Computed values

With GGA-PBE, we obtain for Hf4S7Se [R3m, No. 160] an a of 7.415 Å, a c of 17.98 Å, a crystal density of 5.919 g/cm3 and an average nearest-neighbour interatomic distance of 2.570 Å. With GGA-PBEsol, we obtain for GaAlP2 [Pmc21] (+2.4% uniaxial strain along [001]) an a of 3.833 Å, a lattice parameter b of 6.631 Å, a c of 6.484 Å, a crystal density of 3.197 g/cm3, an average nearest-neighbour interatomic distance of 2.364 Å and a minimum first-shell coordination distance d_min of P of 2.361 Å. Calculations on CrMo5Ti2N8 [P3m1, No. 156] with GGA-PBE yield an a of 2.849 Å, a c of 22.28 Å, a crystal density of 7.840 g/cm3, an average nearest-neighbour interatomic distance of 2.132 Å, a minimum first-shell coordination distance d_min of N of 2.063 Å and a maximum distance from N to its first-shell neighbors of 2.246 Å. With GGA-PBE, we obtain for LuY3La2O9 [Cm, No. 8] (under biaxial strain of -2% in the (100) plane) an a of 14.61 Å, a lattice parameter b of 3.512 Å, a c of 8.626 Å, a crystal density of 6.575 g/cm3, an average nearest-neighbour interatomic distance of 2.271 Å and a minimum first-shell coordination distance d_min of La of 2.300 Å. Calculations on B5P3As2 [Imm2, No. 44] with r2SCAN meta-GGA yield an a of 3.277 Å, a lattice parameter b of 16.39 Å, a c of 4.631 Å, a crystal density of 3.964 g/cm3 and an average nearest-neighbour interatomic distance of 1.974 Å. Calculations on MnSrO3 [C2221, No. 20] with PBE+U yield an a of 5.531 Å, a lattice parameter b of 9.556 Å and a c of 9.232 Å. Experimentally, it has a = 5.444, b = 9.421, c = 9.063 Å (4-layer polytype, powder, 100 K, combined neutron and synchrotron X-ray Rietveld refinement, on the paper's own axes). With GGA-PBEsol, we obtain for KLaNBr [R3m] an a of 3.892 Å, a c of 22.55 Å, a crystal density of 4.579 g/cm3, an average nearest-neighbour interatomic distance of 2.765 Å, a minimum first-shell coordination distance d_min of La of 2.399 Å and a maximum distance from La to its first-shell neighbors of 2.399 Å. With GGA-PBEsol, we obtain for Ta2MoCo9 [R3m] an a of 5.066 Å, a c of 18.40 Å, a crystal density of 12.04 g/cm3, an average nearest-neighbour interatomic distance of 2.449 Å, a minimum first-shell coordination distance d_min of Co of 2.387 Å and a maximum distance from Co to its first-shell neighbors of 2.679 Å. With GGA-PBEsol, we obtain for corundum-type Lu2S3 (under uniaxial strain of -1% in the [11-20] direction) an a of 6.673 Å, a c of 18.07 Å, a crystal density of 6.425 g/cm3, an average nearest-neighbour interatomic distance of 2.622 Å, a minimum first-shell coordination distance d_min of Lu of 2.621 Å and a maximum distance from Lu to its first-shell neighbors of 2.702 Å. When unstrained Lu2S3 (rhombohedral, R-3c) is measured, the density is 6.26 g/cm³ (298 K). When unstrained Lu2S3 (ε, Al2O3 structure, R-3c) is measured, a = 6.722, c = 18.16 Å. With GGA-PBE, we obtain for TiZrPb2O6 [I4mm, No. 107] an a of 5.624 Å, a c of 9.206 Å, a crystal density of 7.409 g/cm3 and an average nearest-neighbour interatomic distance of 2.033 Å. Calculations on AlCoTi4N2 [P-6m2, No. 187] (at a pressure of 1.5 GPa) with r2SCAN meta-GGA yield an a of 2.944 Å, a c of 13.02 Å, a crystal density of 5.189 g/cm3, an average nearest-neighbour interatomic distance of 2.225 Å, a minimum first-shell coordination distance d_min of N of 2.070 Å and a maximum distance from N to its first-shell neighbors of 2.092 Å. Calculations on Sn2LaKO6 [P4/mmm, No. 123] (under biaxial strain of -1% in the (110) plane) with GGA-PBE yield an a of 4.082 Å, a c of 8.160 Å, a crystal density of 6.246 g/cm3, an average nearest-neighbour interatomic distance of 2.191 Å, a minimum first-shell coordination distance d_min of La of 2.705 Å and a maximum distance from La to its first-shell neighbors of 2.911 Å.